Within GGA-PBEsol, AgAcPH in P4/nmm is found to have an average volume per atom of 18.1 Å³/atom.

Y₂ZnGa in P4/mmm was studied in MS2, where its average volume per atom equals 22.3 Å³/atom.

Within HSE, Zr4W4Al3Ga in Amm2 is found to have an average volume per atom of 18.0 Å³/atom.

Measurements on unstrained ZrS (P4/nmm) find a volume of 19.88 Å³/atom (diffraction). WC-type zirconium monosulfide ((101̄0) in-plane biaxial strain of +2%) was studied in HSE, where its average volume per atom equals 18.0 Å³/atom.

RhTeS2 in C2/m (+0.8% biaxial strain in the (001) plane) was studied in HSE, where its average volume per atom equals 21.2 Å³/atom.

In the lab, NiAsS (P213) shows a volume of 15.34 Å³/atom (diffraction). Within GGA-PBEsol, NiAsS in Pmn21 is found to have an average volume per atom of 15.2 Å³/atom.

When SrO (Fm-3m) is measured, the volume is 17.19 Å³/atom (298 K, diffraction). zinc-blende strontia in F4̄3m was studied in rigid-ion Morse (force field), where its average volume per atom equals 23.2 Å³/atom.

BaSr₃Pd in Pm3̄m was studied in mBEEF, where its average volume per atom equals 47.9 Å³/atom.

Ti₄CO in P2/m was studied in HSE, where its average volume per atom equals 12.4 Å³/atom.

Measurements on MgS (Fm-3m) find a volume of 17.61 Å³/atom (diffraction). magnesium sulphide (MgS) in R3m was studied in GGA-PBEsol, where its average volume per atom equals 22.6 Å³/atom.

BSi₂As in I4̄2d was studied in B3PW91, where its average volume per atom equals 16.2 Å³/atom.

In the lab, SiO2 (P3221) at ambient pressure shows a volume of 12.58 Å³/atom (298 K, diffraction). silicon dioxide (SiO₂) in R32 (at 5 GPa) was studied in non-SCC DFTB (tight binding), where its average volume per atom equals 13.9 Å³/atom.